formula & symmetry & system & method & remark & top zone-centre optical mode [cm^-1] & lab value \\
\hline
AuInO & P4/mmm, #123 & - & SevenNet-l3i5 (machine-learned potential) & without LO-TO splitting & 188 & - \\
CaSO4 & F-43m & +2% uniaxial strain along [111], other dimensions held & DFT (r2SCAN) & without LO-TO splitting & 1113 & unstrained CaSO4 (Cmcm): highest zone-centre phonon 1160 cm⁻¹ (Raman) \\
TaNbC$_{2}$ & P4/mmm, #123 & - & AM05 & without LO-TO splitting & 624 & - \\
ZnHgSe$_{2}$ & P3m1, #156 & lattice fixed to that of HgZnS$_{2}$ & Stillinger-Weber (force field) & without LO-TO splitting & 357 & - \\
BiBaO$_{2}$Cl & Cmcm, #63 & (001) plane strained biaxially by -1% & DFT-LDA & without LO-TO splitting & 561 & - \\
SiGe & R-3m & - & DFT (PBE) & without LO-TO splitting & 467 & Si0.5Ge0.5 (diamond-type random alloy, Fd-3m): highest zone-centre phonon 490 cm⁻¹ (film, 300 K, Raman scattering) \\
Cd$_{2}$STe & P4/mmm, #123 & - & DFT (r2SCAN) & without LO-TO splitting & 168 & - \\
Ti2Ag & I4/mmm & - & EAM (force field) & without LO-TO splitting & 242 & - \\